Simulation summary

Tl3FeCl5 (I4/mcm) was studied in r2SCAN meta-GGA, where its magnetization M equals 0.0 μB per atom.
tetragonal Cu₂WO₄ (P4/nbm, tetragonal) was studied in r2SCAN meta-GGA, where its ρ_calc equals 6.73 g/cc and its energy of cohesion equals 5.29 eV atom⁻¹.
Experiment gives AgBiP2S6 (P-1) a volume of 21.67 Å³/atom (293 K, diffraction). trigonal AgBiP₂S₆ (P3̄1c, trigonal) was studied in r2SCAN+rVV10, where its volume equals 23 Å³/atom.
cubic LiCo₃Rh₄ (Im3̄m, cubic) (double counting: fixed, kelvin: 600) was studied in PBEsol+DMFT at 600 K with a fixed double counting, paramagnetic, where its gap in the paramagnetic DMFT spectral function equals 0.0 eV, its DMFT mass renormalization equals 3.5, its Sommerfeld parameter γ per f.u. in dynamical mean-field theory (DMFT) equals 215.5 mJ/(mol K²), its DMFT long-time local moment along one axis in the paramagnetic state, maximum over sites equals 1.5 Bohr magnetons and its largest unscreened (instantaneous) local moment along one axis within DMFT equals 1.89 Bohr magnetons.
Within r2SCAN+rVV10, orthorhombic CsMg₃CdBi₃ (Pmm2, orthorhombic) is found to have a calculated smallest direct gap of 0.77 eV.
Within r2SCAN+rVV10, monoclinic RuOCl₂·2H₂O (C2/m, monoclinic) is found to have a volume of 12 Å³/atom.
orthorhombic Fe₃Si₂ (Pnma, orthorhombic) was studied in r2SCAN meta-GGA, where its ρ_calc equals 6.02 g/cc, its energy relative to competing phases equals 91 meV per atom, its energy of cohesion equals 4.82 eV atom⁻¹ and its density of states at the Fermi energy equals 0.46 per eV per atom.
Within r2SCAN meta-GGA, cubic Ba₂CrTaO₆ (Fm3̄m, cubic) is found to have a heat of formation of -3.1 eV atom⁻¹.
Within DFT (PBE), marcasite-type ruthenium dinitride is found to have a heat of formation of 0.4 eV atom⁻¹.
Within r2SCAN meta-GGA, CaEu3Ni4 (Pmm2) is found to have a heat of formation of -0.1 eV atom⁻¹.
tetragonal zirconium monohydride (P4/nmm, tetragonal) was studied in DFT (PBEsol), where its heat of formation equals -0.4 eV atom⁻¹.
Within rev-vdW-DF2, trigonal Sn₃Ge₂As₂Te₅ (P3m1, trigonal) is found to have a volume of 29 Å³/atom.
rhombohedral KScO₂ (R3̄m, rhombohedral) was studied in DFT (PBE), where its volume equals 14 Å³/atom.
Within r2SCAN+rVV10, hexagonal barium zirconium borate (P6₃/m, hexagonal) is found to have a modulus of elasticity in shear of 30 GPa and an E-modulus of 82 GPa.
In the lab, PbIF (P4/nmm) shows a volume of 26.33 Å³/atom (293 K, diffraction). matlockite-type lead fluoroiodide was studied in optB86b-vdW, where its volume equals 26 Å³/atom.
Within r2SCAN+rVV10, B3AsO6 (P31m) is found to have a modulus of elasticity in shear of 36 GPa and an E-modulus of 90 GPa.
Within r2SCAN meta-GGA, tetragonal Ag₂Be₃Te₄ (P4̄m2, tetragonal) is found to have a heat of formation of -0.2 eV atom⁻¹.
orthorhombic Cu₂MgHfTe₄ (Cmm2, orthorhombic) was studied in HSEsol, where its calculated smallest direct gap equals 0.28 eV, its ρ_calc equals 7.24 g/cc and its energy relative to competing phases equals 109 meV per atom.
Rb6CdO4 (P63mc) was studied in r2SCAN meta-GGA, where its heat of formation equals -1.2 eV atom⁻¹.
NiMnSbO6 (P42nm) was studied in r2SCAN meta-GGA, where its largest local moment equals 2.60 Bohr magnetons, its J_s equals 0.51 T, its Fermi-level spin polarization magnitude equals 100 % and its E(lowest non-FM order) − E(FM) equals 4.4 meV per magnetic atom.
Within r2SCAN meta-GGA, CoZn2Al2 (I4/mmm) is found to have a calculated band gap of 0.0 eV.
tetragonal Rb₄OBr₂ (I4/mmm, tetragonal) was studied in r2SCAN+rVV10, where its modulus of elasticity in shear equals 7 GPa and its E-modulus equals 19 GPa.
orthorhombic MnNi₄Pt (Amm2, orthorhombic) was studied in r2SCAN meta-GGA, where its volume equals 12 Å³/atom.
Within DFT (PBE), monoclinic calcium sulfite (P2₁/m, monoclinic) is found to have a magnetization M of 0.0 μB per atom.